DFT results

tetragonal LaBiOS$_2$ in #129
functional: vdW-DF3-opt2
volume: 22.7 Å³/atom

La4AsTe7 in P-4m2
functional: r2SCAN+rVV10
volume: 30.9 Å³/atom

orthorhombic YMnB in #63
functional: DFT (r2SCAN)
volume: 15.7 Å³/atom

tetragonal UAuGa$_5$ in #123
functional: DFT (r2SCAN)
volume: 19.1 Å³/atom

cubic ZrTi$_2$N$_4$ in #227
functional: DFT (r2SCAN)
volume: 11.7 Å³/atom

gurimite (barium orthovanadate)
functional: r2SCAN+rVV10
volume: 15.6 Å³/atom
experiment: volume = 15.70 Å³/atom (diffraction)

trigonal Ca$_3$Mg$_2$Au$_2$P$_4$ in #164
functional: hybrid DFT (HSE06)
volume: 21.2 Å³/atom

orthorhombic MnFeGaO$_4$ in #74
functional: DFT (r2SCAN)
volume: 10.8 Å³/atom